DFT results

Task: estimate the r2SCAN meta-GGA result for AuInAg2 (space group P4/mmm) (on the lattice of AuInSn2).
Answer: ⟨d_NN⟩ 3.025 angstrom and average distance from the Ag site to its 13 nearest neighbors 3.278 angstrom

Q: What does HSE06 hybrid DFT give for H6IrPbRb (space group F-43m)?
A: The wavenumber of the lowest-lying optical phonon at the Brillouin zone centre (negative if imaginary) is 27.42 1/cm.

Q: What does r2SCAN+SOC give for W3MoSi8 (space group P4/mmm)?
A: The formation energy is -0.34 eV atom⁻¹.

Task: estimate the DFT (PBEsol) result for Hf2N3Ti2 (space group I4/mmm).
Answer: volume 11.9 Å^3/atom

Task: estimate the r2SCAN meta-GGA result for Sc2As (space group P4/nmm).
Answer: formation energy -1.13 eV atom⁻¹

Task: estimate the HSE06 hybrid DFT result for C3Nb2Ta4 (space group P31m).
Answer: wavenumber of the lowest-lying optical phonon at the Brillouin zone centre (negative if imaginary) 131.7 1/cm

Task: estimate the r2SCAN+D4 result for CsRbCa2AsSb (space group P4mm).
Answer: static dielectric constant ε_0 10.8

Q: What does PET-OMat-S (machine-learned potential) give for MoSn2 (space group I4/mcm)?
A: The Hill-averaged shear modulus G_H is 74.52 GPa, the E_Hill is 184.0 GPa, the C11 is 212.8 GPa, the C12 is 62.58 GPa, the C13 is 53.55 GPa and the C33 is 280.2 GPa.

In experiments on unstrained LaFeO3 (Pnma), the volume is 12.10 Å³/atom (50 K, diffraction).
Q: What does DFT (PBEsol) give for rhombohedral lanthanum ferrite (-2% [0001] uniaxial strain) (remark: doubtful)?
A: The volume is 11.1 Å^3/atom.

Task: estimate the DFT (PBEsol) result for CaCu2O3 (space group Cmmm).
Answer: formation energy -1.39 eV atom⁻¹

Q: What does HSE06 hybrid DFT give for AlGa2P2Sb (space group Cm) (+1% biaxial strain in the (100) plane)?
A: The calculated lowest direct bandgap is 1.548 eV.

Q: What does DFT (PBEsol) give for Ag5Sr (space group F-43m) (remark: without LO-TO splitting)?
A: The highest-frequency Γ mode without LO–TO splitting is 229 1/cm.

When BiCuOSe (P4/nmm) is measured, the thermal conductivity is 0.6 W/(m K) (polycrystal, 298 K, lattice part, undoped), the thermal conductivity is 1.3 W/(m K) (polycrystal, 97.5% dense, 295 K, less the electrons' part, laser flash with Debye-model heat capacity) and the thermal conductivity is 0.9 W/(m K) (298 K, lattice part).
Task: estimate the PET-OMAD-S (machine-learned potential) result for BiCuOSe (space group P4/nmm).
Answer: mean κ_lat (T = 300 K) 1.502 W/m·K, lattice contribution to the thermal conductivity normal to the c axis at 300 K 1.955 W/m·K, lattice thermal conductivity κ_L along c at 300 K 0.598 W/m·K and isotopically pure lattice thermal conductivity κ_pure at 300 K, averaged over x, y and z 1.504 W/m·K

Task: estimate the PET-OMat-S (machine-learned potential) result for CaHfCu2 (space group P4/mmm) (remark: without LO-TO splitting).
Answer: highest-frequency Γ mode without LO–TO splitting 189 1/cm

Task: estimate the DFT-LDA result for YOsH6 (space group R-3m).
Answer: formation energy -0.32 eV atom⁻¹

Task: estimate the HSE06 hybrid DFT result for CuGe2Mg4Pt (space group P-6m2).
Answer: density of states within about 0.2 eV of the Fermi energy 0.258 states/eV per atom